Simulation summary

Crystal & Space group & Functional & Volume [Å³ per atom] & experiment \\
\hline
BaFeCrF7 & C2 & DFT (r2SCAN) & 13 & - \\
Be$_{4}$CuFe & F$\bar{4}$3m, cubic & DFT (r2SCAN) & 9 & - \\
NbSb$_{4}$Ti$_{3}$ & P$\bar{3}$m1, trigonal & DFT (r2SCAN) & 22 & - \\
MnO & P21/c & r2SCAN+U & 14 & MnO (Fm-3m): volume = 11.02 Å³/atom (diffraction) \\
C$_{2}$Co$_{3}$Sc & P6/mmm, hexagonal & DFT (r2SCAN) & 10 & - \\
Cl$_{5}$MgMn$_{3}$N & P$\bar{1}$, triclinic & r2SCAN+U+rVV10 & 19 & - \\
Ni6Ga2Si & P-62m & DFT-PBE & 12 & - \\
CaCdSe$_{2}$ & R$\bar{3}$m, rhombohedral & r2SCANh & 24 & - \\
B$_{4}$CuNa$_{2}$Rh$_{3}$ & C222, orthorhombic & DFT (r2SCAN) & 14 & - \\
InTeCl & Pnnm & r2SCAN+rVV10 & 32 & - \\
bismuth oxysulfide (Bi$_{2}$O$_{2}$S) & Pnma, orthorhombic & r2SCAN+D4 & 18 & - \\
Ag$_{3}$O$_{12}$Pd$_{5}$ & Immm, orthorhombic & DFT (r2SCAN) & 12 & - \\